Calculated properties

formula; symmetry; system; measured; functional; calculated band gap [eV]
magnesium lead zinc telluride (MgPb₄Zn₂Te₇); #44; fixed MgCd₄Zn₂Te₇ cell; -; PBEsol; 0.00
Li2Si3O7; Pbcm; +1.6% uniaxial strain along [100]; -; HSE06; 7.14
Cd₆S₂SeTe₃; #156; -2.4% biaxial strain parallel to (101̄0), zero out-of-plane strain; -; PBEsol; 0.00
PuSb; Fm-3m; +2.25% biaxial strain in the (001) plane, other dimensions held; -; HSE06; 0.00
tantalum nitride; #194; under an applied pressure of 1.5 GPa; TaN (ε, hexagonal B35) at ambient pressure: band gap = 0 eV (a metal, no gap); HSE06; 0.00
La2Ir3NiP4; P-4m2; -; -; r2SCAN; 0.00
CaRuC; P4/nmm; -; -; v2-sregTM; 0.00
potassium yttrium oxide (KYO₂); #194; under an applied pressure of 10 GPa; -; DSH; 7.48
Sb₂S₂Se; #166; -; Sb2S2Se (alloy, Pnma): band gap = 1.42 eV (film, optical transmission); HSE06+D3(BJ); 0.70
Sc2B3N5; I-4m2; -; -; PBEsol; 0.00
In2Sb2S3Te3; P2/m; -; -; TM; 0.00
C6H6S6; P21/c; +2.4% uniaxial strain along [010]; -; LDA; 2.31
Ta-Pd compound Ta₃Pd; #223; -; -; AM05; 0.00
ordered Cs₀.₂Na₀.₈Cl; #71; -; -; TASK; 8.01
strontium platinum lithium arsenide (Sr₂Pt₃LiAs₄); #115; fixed Sr₂Pt₃LiSb₄ cell; -; HSEsol; 0.00
yttrium copper germanide (Y₃Cu₄Ge₄); #71; -; -; LDA; 0.00